Computed values

We ran HSE06 on orthorhombic K2PdS [Cmcm] and found that its calculated band gap is 1.22 eV.
We ran DD-r2SCANH with spin-orbit coupling on β-gallia [C2/m] and found that its calculated band gap is 5.50 eV. In experiments on it, the band gap is 4.9 eV (direct).
When AgGaO2 [P-4m2] is calculated with HSE06, the calculated band gap is 1.72 eV. In experiments on AgGaO2 (β, cristobalite type), the band gap is 2.18 eV.
When tetragonal SrIr4In2Ge4 [I-42m] is calculated with HSE06, the calculated band gap is 0.52 eV. Experiment gives it a band gap of 0.25 eV (optical).
We ran r2SCAN on hexagonal CoIr2 [P-6m2] and found that its calculated band gap is 0.00 eV.
We ran HSE06 on cubic Cu3AuTiS4 [P-43m] and found that its calculated band gap is 2.23 eV.
When CaGeN2 [I-42d] is calculated with HSE06, the calculated band gap is 4.03 eV.
We ran r2SCAN on ScAl3N4 [Pmn21] and found that its calculated band gap is 4.21 eV.